DFT results

## wurtz-stannite MgCu₂SiS₄, Ti dopant on a Si site (TiSi), 1/4 substitution
HSE06 results
computed largest spacing between adjacent energy levels near the Fermi level: 2.468 eV
computed energy separation between the highest filled and lowest empty states: 2.468 eV
experiment: undoped MgCu2SiS4 (Pmn21): band gap = 3.2 eV (powder, UV/Vis/NIR diffuse reflectance)

## Rb3LuP2O8 (space group P-3m1), neutral P vacancy, 42-atom cell
HSE06 results
computed largest spacing between adjacent energy levels near the Fermi level: 3.167 eV
computed energy separation between the highest filled and lowest empty states: 1.490 eV
cell spin magnetic moment: 1 Bohr magnetons
maximum atom-resolved spin moment: 0.574 Bohr magnetons

## orthorhombic BSF (space group Amm2)
DD-r2SCANH results
computed largest spacing between adjacent energy levels near the Fermi level: 4.959 eV
computed energy separation between the highest filled and lowest empty states: 4.959 eV

## tetragonal In₂Al₃PAs₄ (space group I4̄m2)
GW (G₀W₀@r2SCAN) results
computed largest spacing between adjacent energy levels near the Fermi level: 1.787 eV
computed energy separation between the highest filled and lowest empty states: 1.787 eV

## orthorhombic ordered InP₀.₇₅Sb₀.₂₅ (space group Pmm2), Se dopant on a P site (SeP) (site 1 of 2), 1/12 substitution
HSE06 results
computed largest spacing between adjacent energy levels near the Fermi level: 0.385 eV
computed energy separation between the highest filled and lowest empty states: 0.000 eV

## rhombohedral B₇P₃As₂Sb₂ (space group R3m)
optB88-vdW results
computed largest spacing between adjacent energy levels near the Fermi level: 0.358 eV
computed energy separation between the highest filled and lowest empty states: 0.358 eV

## monoclinic TiSi₃O₈ (space group C2)
optB88-vdW results
computed largest spacing between adjacent energy levels near the Fermi level: 4.414 eV
computed energy separation between the highest filled and lowest empty states: 4.414 eV

## CaBi2O6 (space group P-31m), neutral O vacancy, 27-atom cell
HSE06 results
computed largest spacing between adjacent energy levels near the Fermi level: 1.978 eV
computed energy separation between the highest filled and lowest empty states: 1.978 eV

## CdSn5O6 (space group P1)
HSE06+D3(BJ) results
computed largest spacing between adjacent energy levels near the Fermi level: 0.801 eV
computed energy separation between the highest filled and lowest empty states: 0.801 eV

## rhombohedral Mn₂Cr₃AlSe₈ (manganese chromium aluminum selenide) (space group R3̄m), neutral Al on the Cr site (AlCr), 28-atom host supercell
HSE06 results
computed largest spacing between adjacent energy levels near the Fermi level: 1.156 eV
computed energy separation between the highest filled and lowest empty states: 1.156 eV
cell spin magnetic moment: 35 Bohr magnetons
maximum atom-resolved spin moment: 4.476 Bohr magnetons

## orthorhombic Y₃NbO₇ (yttrium niobium oxide) (space group C222₁), neutral Nb-site vacancy (VNb), 44-atom host supercell
ωB97X results
remark: doubtful
computed largest spacing between adjacent energy levels near the Fermi level: 4.832 eV

## Cd5ZnSTe5 (space group P3m1)
r2SCAN+D4 results
computed largest spacing between adjacent energy levels near the Fermi level: 0.768 eV
computed energy separation between the highest filled and lowest empty states: 0.768 eV

## rhombohedral SrCa₈Sb₆ (strontium calcium antimonide) (space group R3̄), Sn dopant on a Sb site (SnSb), 1/12 substitution
r2SCAN results
remark: doubtful: it relaxed to a cell whose proportions differ from the given one's by over 8%
computed largest spacing between adjacent energy levels near the Fermi level: 1.013 eV
computed energy separation between the highest filled and lowest empty states: 0.000 eV

## Ga₃TeSeS, Al dopant on a Ga site (AlGa) (next to 1 Ga, 1 S and 2 Te) in a sheet, Al doping level: 5.56%
HISS results
remark: doubtful: the k-mesh, or the interpolation on it, may be too coarse
computed largest spacing between adjacent energy levels near the Fermi level: 2.685 eV
computed energy separation between the highest filled and lowest empty states: 2.685 eV

## chalcopyrite ZnSnP₂ (space group I4̄2d), Pb dopant on a Sn site (PbSn), 1/10 substitution
HSE06 results
computed largest spacing between adjacent energy levels near the Fermi level: 1.506 eV
computed energy separation between the highest filled and lowest empty states: 1.506 eV
experiment: undoped ZnSnP2 (chalcopyrite, I-42d): band gap = 1.6 eV (direct, approximate value)

## monoclinic AlNbO₄ (aluminum niobium oxide) (space group C2/c), neutral Nb-site vacancy (VNb), 24-atom host supercell
HSE06 results
computed largest spacing between adjacent energy levels near the Fermi level: 1.127 eV
computed energy separation between the highest filled and lowest empty states: 1.083 eV
cell spin magnetic moment: 5 Bohr magnetons
maximum atom-resolved spin moment: 0.942 Bohr magnetons

## cubic Hg₃S₂F₂ (space group I2₁3), O dopant on a F site (OF), O doping level: 12.5%
PBEsol+D3 results
computed largest spacing between adjacent energy levels near the Fermi level: 1.184 eV
computed energy separation between the highest filled and lowest empty states: 0.000 eV

## monoclinic HCuOF (space group P2₁/c), neutral F-site vacancy (VF), 32-atom host supercell
RS-DDH results
computed largest spacing between adjacent energy levels near the Fermi level: 1.992 eV
computed energy separation between the highest filled and lowest empty states: 1.992 eV
cell spin magnetic moment: 1 Bohr magnetons
maximum atom-resolved spin moment: 0.779 Bohr magnetons

## orthorhombic Ga₅Al₂N₇ (gallium aluminum nitride) (space group Imm2), As dopant on a N site (AsN) (site 4 of 4), As doping level: 2.86%
HSE06 results
computed largest spacing between adjacent energy levels near the Fermi level: 2.783 eV
computed energy separation between the highest filled and lowest empty states: 2.783 eV

## α-quartz SiO2 (space group P3221), Na substituting for Si, 11.1% Na
LC-ωPBE results
remark: doubtful: the cell isn't fully relaxed
computed largest spacing between adjacent energy levels near the Fermi level: 8.420 eV
computed energy separation between the highest filled and lowest empty states: 8.420 eV
cell spin magnetic moment: 1 Bohr magnetons
maximum atom-resolved spin moment: 0.416 Bohr magnetons
experiment: undoped SiO2 (quartz, P3121): band gap = 9.0 eV (approximate)

## hexagonal NaO (sodium oxide) (space group P6₃/mmc), S dopant on an O site (SO), 1/16 substitution
r2SCAN results
computed largest spacing between adjacent energy levels near the Fermi level: 2.173 eV
computed energy separation between the highest filled and lowest empty states: 2.173 eV

## h-YInO₃
DD-RSH-CAM results
computed largest spacing between adjacent energy levels near the Fermi level: 4.759 eV
computed energy separation between the highest filled and lowest empty states: 4.759 eV
experiment: band gap = 3.8 eV (powder, diffuse reflectance edge)

## orthorhombic Bi₂OS₂ (space group Ibam), Mg dopant on a Bi site (MgBi), 1/12 substitution
HSE06 results
computed largest spacing between adjacent energy levels near the Fermi level: 1.692 eV
computed energy separation between the highest filled and lowest empty states: 0.000 eV
experiment: undoped Bi2OS2 (tetragonal layered, CeOBiS2 type, P4/nmm): band gap = 0.99 eV (powder, diffuse reflectance)

## monoclinic Ga₄AlP₃Sb₂ (space group Cm)
r2SCAN+rVV10 results
computed largest spacing between adjacent energy levels near the Fermi level: 0.808 eV
computed energy separation between the highest filled and lowest empty states: 0.808 eV